First-principles data

DFT (r2SCAN) predicts that the (100) surface of Ta$_{5}$Ru intermetallic (space group C2/m) (film 19.4 angstroms in thickness) has a work function Φ of 4.01 eV.
DFT (r2SCAN) gives the (10-11) surface of Au3Al2 (space group R-3m) (10.5 Å film) a work function Φ of 4.58 eV.
DFT (r2SCAN) gives the (110) surface of TaNbMoMn (space group F-43m) (4.4 Å film) a work function Φ of 4.39 eV.
DFT-PBEsol predicts that the (100) surface of lanthanum manganese silicide LaMnSi (space group P4/nmm) (film 8.0 angstroms in thickness) has a work function Φ of 2.92 eV. When LaMnSi (P4/nmm) is measured, the work function is 3.2 eV.
DFT-PBEsol predicts that a (10$\bar{1}$0)-oriented film of palladium telluride Pd$_{2}$Te$_{3}$ (t ≈ 11 Å, outermost Te atoms replaced with Se) has a work function Φ of 5.17 eV.
DFT (r2SCAN) predicts that the (110) surface of Mn$_{2}$CoZn intermetallic (space group F$\bar{4}$3m) (film 6.0 angstroms in thickness) (remark: doubtful) has a work function Φ of 4.64 eV.
hybrid DFT (HSE06) gives the (10$\bar{1}$0) surface of Sc$_{3}$Pd$_{2}$Zn$_{3}$ intermetallic (space group P$\bar{6}$2m) (film 6.0 angstroms in thickness) a work function Φ of 3.41 eV.
vdW-DF-cx predicts that the (001) surface of scandium nickel phosphide ScNi$_{8}$P$_{2}$ (space group C2/m) (film 13.4 angstroms in thickness) has a work function Φ of 4.55 eV.